compound & symmetry & case & method & remark & cell volume per atom [A^3/atom] & measured \\
\hline
RuMnS4 & Cmmm & - & DFT (PBE) & not the ground state & 17 & - \\
In$_3$Ga$_2$AlAs$_6$ & P$\bar{4}$m2 & - & PET-OMAD-S+D3(BJ) (machine-learned potential) & - & 25 & - \\
CdZnS$_2$ & R3m & - & PET-OMAD-S (machine-learned potential) & - & 22 & - \\
Al$_4$NPAs$_2$ & R3m & - & MACE-MPA-0 (machine-learned potential) & - & 19 & - \\
1T-TiTe$_2$ & - & - & DFT-LDA & - & 25 & volume = 26.76 Å³/atom (diffraction) \\
AgCd$_2$AlS$_4$ & Pmn2$_1$ & - & MACE-MPA-0 (machine-learned potential) & - & 24 & - \\
Mn3Pd9B5 & P-62m & - & DFT (PBE) & - & 13 & - \\
Mo$_2$Re$_2$SSe$_7$ & P3m1 & at 2 GPa & rev-vdW-DF2 & - & 19 & - \\
LaAgOS & P3m1 & - & DFT (PBE) & - & 22 & LaAgOS (P4/nmm): volume = 18.74 Å³/atom (diffraction) \\
Pt$_3$Ni$_3$Ge$_2$Si & Pm & -4.5% biaxial strain in the (001) plane & DFT (PBEsol) & - & 13 & - \\
Pt$_3$CoSiGe$_3$ & Pm & - & PET-OMat-S (machine-learned potential) & - & 16 & - \\
Li2TaNbO6 & C2 & +0.75% biaxial strain in the (001) plane & SevenNet-0 (machine-learned potential) & - & 13 & - \\
Ta$_3$Nb$_3$Pb$_2$ & R32 & - & DFT (PBEsol) & - & 19 & - \\
PbVCSn & Pmm2 & at 10 GPa & DFT (PBE) & - & 19 & - \\
Pb$_2$MoO$_5$ & C2/m & - & DFT (PBE) & - & 19 & volume = 17.19 Å³/atom (293 K, diffraction) \\
La2TiMnS6 & Fm-3m & - & DFT (PBEsol) & - & 19 & - \\
θ-TaN & - & - & DFT-LDA & - & 10 & volume = 10.78 Å³/atom (diffraction) \\
SnSi6Ge7 & C2 & +0.5% biaxial strain in the (100) plane & GFN1-xTB (tight binding) & - & 24 & - \\
Mg$_2$Zn$_3$O$_5$ & R3m & - & rigid-ion Morse (force field) & - & 12 & - \\
rock salt CsF & Fm$\bar{3}$m & +4.5% biaxial strain in the (001) plane & rev-vdW-DF2 & - & 30 & unstrained CsF (Fm-3m): volume = 27.11 Å³/atom (diffraction) \\
WMoO$_6$ & P4/mmm & - & revPBE & - & 14 & - \\
TaNbO$_5$ & P2$_1$/m & +3.6% biaxial strain in the (001) plane & SevenNet-l3i5 (machine-learned potential) & - & 15 & - \\
Cd$_2$HfZrO$_6$ & I4/m & - & DFT (PBE) & - & 13 & - \\
Nb$_2$CN & R$\bar{3}$m & +1.6% uniaxial strain along [0001] & r2SCAN meta-GGA & - & 11 & - \\
hexagonal close-packed Ni & - & at 4.5 GPa & r2SCAN meta-GGA & - & 10 & Ni (Fm-3m) at ambient pressure: volume = 10.94 Å³/atom (diffraction) \\
HgZn$_2$O$_3$ & R3 & - & DFT (PBEsol) & - & 13 & - \\
Ge$_2$SbGaTe$_5$ & P3m1 & +0.8% biaxial strain in the (0001) plane & DFT-LDA & - & 27 & - \\
In2Ga2SSe3 & P3m1 & - & PET-OMat-S+D3(BJ) (machine-learned potential) & - & 26 & - \\
Zn$_5$HgS$_6$ & P3m1 & - & Stillinger-Weber (force field) & - & 21 & - \\
hexagonal YAlO3 & P63/mmc & - & DFT (PBE) & - & 12 & volume = 12.34 Å³/atom (diffraction) \\
GaAlBN$_3$ & P3m1 & - & PET-MAD-S 1.6 (machine-learned potential) & - & 9 & - \\
TaSnSe$_4$ & P2/m & - & rev-vdW-DF2 & - & 25 & - \\